Task: estimate the rev-vdW-DF2 result for Rh2FeSn (I4/mmm).
Answer: lattice constant a 4.116 Å and lattice constant c 7.056 Å
Experiment gives it a = 4.15, c = 6.91 Å.

Task: estimate the r2SCAN+rVV10 result for monoclinic barium pentatitanate (P2_1/c).
Answer: lattice constant a 7.520 Å, lattice constant b 14.039 Å, lattice constant c 9.898 Å and cell angle β 130.23 degrees

Q: What does revPBE give for olivine-type cadmium orthogermanate (Pnma)?
A: The lattice constant a is 11.518 Å, the lattice constant b is 6.738 Å and the lattice constant c is 5.315 Å.
Experiment gives it a = 11.12, b = 6.57, c = 5.19 Å (diffraction, on the paper's own axes).

Task: estimate the AM05 result for AlB2-type lutetium diboride.
Answer: lattice constant a 3.212 Å and lattice constant c 3.655 Å
Measurements on LuB2 (P6/mmm) find a = 3.246, c = 3.704 Å (hexagonal).

Q: What does DFT (PBE) give for Nb2C (Pnma)?
A: The lattice constant a is 10.963 Å.

Q: What does HSE06 hybrid DFT give for orthorhombic CsSmCdSe3 (Cmcm)?
A: The lattice constant a is 4.346 Å, the lattice constant b is 16.233 Å and the lattice constant c is 11.324 Å.
Experimentally, it has a = 4.3, b = 15.779, c = 11.201 Å (153 K, diffraction, on the paper's own axes).

Task: estimate the r2SCAN+D4 result for BaHgS2 (Pmc21).
Answer: lattice constant a 4.229 Å, lattice constant b 14.408 Å and lattice constant c 7.364 Å
In experiments on it, a = 4.217, b = 14.409, c = 7.335 Å (296 K, diffraction, on the paper's own axes).

Q: What does r2SCAN+D3 give for cubic cuprous nitride?
A: The lattice constant a is 3.768 Å.
Measurements on Cu3N (Pm-3m) find a = 3.807 Å (ReO3 type).

Q: What does revTPSS give for B1 rubidium iodide?
A: The lattice constant a is 7.478 Å.
Experimentally, RbI (Fm-3m) has a = 7.34 Å (rock-salt, 298 K, powder X-ray diffraction).

Q: What does DFT (PBEsol) give for A15 Nb3Ge (Pm-3n)?
A: The lattice constant a is 5.105 Å.
In the lab, Nb3Ge (Pm-3n) shows a = 5.142 Å (A15, unirradiated, as-deposited, partially disordered).

Task: estimate the r2SCANh result for monoclinic tellurium(IV) chloride (C2/c).
Answer: lattice constant a 17.344 Å, lattice constant b 10.673 Å, lattice constant c 15.577 Å and cell angle β 116.83 degrees

Q: What does r2SCAN+rVV10 give for orthorhombic iridium(IV) selenide (Pnma)?
A: The lattice constant a is 21.049 Å, the lattice constant b is 3.749 Å and the lattice constant c is 5.954 Å.
Experiment gives it a = 20.94, b = 3.74, c = 5.93 Å (diffraction, on the paper's own axes).

Task: estimate the OFR2 result for Mg2Cu (Fddd).
Answer: lattice constant a 5.192 Å, lattice constant b 8.877 Å and lattice constant c 18.079 Å
In experiments on Mg2Cu (Fddd), a = 5.284, b = 9.07, c = 18.25 Å (diffraction, on the paper's own axes).

Q: What does revPBE+D3 give for oldhamite (calcium sulphide)?
A: The lattice constant a is 5.616 Å.
In experiments on it, a = 5.689 Å (powder, X-ray diffraction).

Q: What does PBE+D3 give for B1 rubidium hydride?
A: The lattice constant a is 5.938 Å.
When RbH (Fm-3m) is measured, a = 6.049 Å (B1).

Task: estimate the MS2 result for YbAgGe (P-62m).
Answer: lattice constant a 6.994 Å and lattice constant c 4.226 Å
When it is measured, a = 7.05, c = 4.14 Å (ZrNiAl type, 298 K).

Task: estimate the revPBE result for orthorhombic CsCu2I3 (Cmcm).
Answer: lattice constant a 10.443 Å, lattice constant b 14.515 Å and lattice constant c 6.638 Å
In the lab, it shows a = 10.548, b = 13.172, c = 6.097 Å (diffraction, on the paper's own axes).

Task: estimate the SCAN result for monoclinic indium orthoniobate.
Answer: lattice constant a 4.850 Å, lattice constant b 5.789 Å, lattice constant c 5.144 Å and cell angle β 90.98 degrees
Measurements on InNbO4 (P2/c) find a = 4.836, b = 5.771, c = 5.144 Å (powder X-ray diffraction, on the paper's own axes).

Q: What does HSEsol give for chalcopyrite CuAlS2 (I-42d)?
A: The lattice constant a is 5.280 Å and the lattice constant c is 10.417 Å.
As measured, CuAlS2 (I-42d) has a = 5.323 Å.

Task: estimate the BLYP result for tetragonal K2ZnSn2Se6 (P4/ncc) (remark: it relaxed far from the starting structure).
Answer: lattice constant a 8.795 Å and lattice constant c 20.431 Å
In the lab, it shows a = 8.151, c = 19.57 Å (293 K, diffraction).

Q: What does SCAN give for tetragonal Cr5B3 (I4/mcm)?
A: The lattice constant a is 5.396 Å and the lattice constant c is 9.855 Å.
In experiments on Cr5B3 (I4/mcm), a = 5.478, c = 10.092 Å (powder, X-ray diffraction).

Task: estimate the BLYP result for hexagonal caesium arsenide (P6_3cm).
Answer: lattice constant a 11.515 Å and lattice constant c 11.746 Å
When it is measured, a = 10.783, c = 11.147 Å (single crystal, 293 K, single-crystal X-ray diffraction).

Task: estimate the LAK result for α-lanthanum(III) sulfide.
Answer: lattice constant a 7.738 Å, lattice constant b 4.195 Å and lattice constant c 16.156 Å
In experiments on it, a = 7.66, b = 4.22, c = 15.95 Å (diffraction, on the paper's own axes).

Q: What does HSEsol give for tetragonal bismuthyl bromide?
A: The lattice constant a is 3.877 Å and the lattice constant c is 8.388 Å.
Experiment gives BiOBr (P4/nmm) a = 3.925 Å (powder).

Q: What does revTPSS give for tetragonal Na3MoO4Cl (P4/nmm)?
A: The lattice constant a is 7.553 Å and the lattice constant c is 5.376 Å.
As measured, it has a = 7.494, c = 5.341 Å (296 K, diffraction).

Task: estimate the revTPSS result for rhombohedral thallium bismuth ditelluride (R-3m).
Answer: lattice constant a 4.519 Å and lattice constant c 23.681 Å
Measurements on it find a = 4.509, c = 23.13 Å (F5_1).

Q: What does optB88-vdW give for tetragonal NaAlGe (P4/nmm)?
A: The lattice constant a is 4.181 Å and the lattice constant c is 7.356 Å.
In experiments on it, a = 4.163, c = 7.415 Å (anti-PbFCl type, single crystal, single-crystal XRD).

Q: What does HSEsol give for zinc-blende aluminium phosphide (F-43m)?
A: The lattice constant a is 5.454 Å.
In the lab, it shows a = 5.451 Å (300 K).

Task: estimate the vdW-DF3-opt2 result for Co2TiGa (Fm-3m).
Answer: lattice constant a 5.788 Å
As measured, it has a = 5.844 Å (diffraction).

Task: estimate the DFT (PBEsol) result for orthorhombic CsCdAuS2 (Cmme).
Answer: lattice constant a 6.554 Å, lattice constant b 13.798 Å and lattice constant c 6.078 Å
Measurements on it find a = 6.583, b = 14.055, c = 6.037 Å (diffraction, on the paper's own axes).

Task: estimate the PBE+D3 result for SrCu2O2 (I41/amd).
Answer: lattice constant a 5.432 Å and lattice constant c 9.822 Å
Measurements on it find a = 5.48, c = 9.82 Å.

Task: estimate the HSE06 hybrid DFT result for Sb2O3 (Fd-3m).
Answer: lattice constant a 11.503 Å
Experimentally, it has a = 11.152 Å (senarmontite, cubic, 299 K).